DFT (PBE) predicts that InAl₂As₃ (No. 156) has a calculated band gap of 0.66 eV. DFT (PBE) predicts that rock-salt LiCl has a calculated band gap of 6.45 eV. In the lab, LiCl (Fm-3m) shows a band gap of 9.5 eV (rock-salt, approximate). DFT (PBEsol) predicts that lucabindiite (KAs₄O₆Cl) has a calculated band gap of 3.32 eV. DFT (PBEsol) predicts that antifluorite K₂Se (P = 2 GPa) has a calculated band gap of 2.31 eV. HSE06@PBE gives 2H-SiC (P63mc) (+3% biaxial strain in the (0001) plane, other dimensions held) a calculated band gap of 3.34 eV. Experimentally, unstrained SiC (2H, P63mc) has a band gap of 3.3 eV. DFT (PBE) gives GaBNP (No. 156) ((0001)-plane biaxial strain: -3%) a calculated band gap of 0.53 eV. hybrid DFT (HSE06) predicts that sulvanite-type Cu₃NbSe₄ has a calculated band gap of 2.26 eV. In experiments on it, the band gap is 2.14 eV (powder, optical absorption). DFT (PBEsol) predicts that HgAlGaS4 (I-4) has a calculated band gap of 1.79 eV. B3LYP gives RbO3Cl (R3m) a calculated band gap of 7.31 eV. HSE06@PBE gives MgO (Fm-3m) (-1.2% biaxial strain in the (001) plane) a calculated band gap of 6.60 eV. Experiment gives unstrained MgO (Fm-3m) a band gap of 7.8 eV. WC gives rock-salt CdSe a calculated band gap of 0.00 eV. As measured, CdSe (P63mc) has a band gap of 1.8 eV (0 K). GW (G0W0@PBEsol) predicts that marcasite-type RuAs2 (Pnnm) (-2.25% biaxial strain in the (100) plane) has a calculated band gap of 0.73 eV. Measurements on unstrained RuAs2 (Pnnm) find a band gap of 0.69 eV (powder, temperature-dependent resistivity). PBE0@PBE gives 2H-SnS₂ (No. 164) ((0001)-plane biaxial strain: -1%) a calculated band gap of 2.83 eV. Experimentally, SnS2 (P-3m1) has a band gap of 2.1 eV (n-type). HSE06@PBE gives monoclinic ZrO₂ (No. 14) (P = 12 GPa) a calculated band gap of 6.16 eV. Experimentally, ZrO2 (P21/c) at ambient pressure has a band gap of 5.5 eV. DFT (PBE) predicts that ZnO has a calculated band gap of 0.79 eV. Measurements on it find a band gap of 3.37 eV (wurtzite). HSE06@PBE predicts that Zn₂TeSe (No. 115) has a calculated band gap of 1.87 eV. In the lab, ZnSe0.5Te0.5 (alloy, F-43m) shows a band gap of 2.12 eV.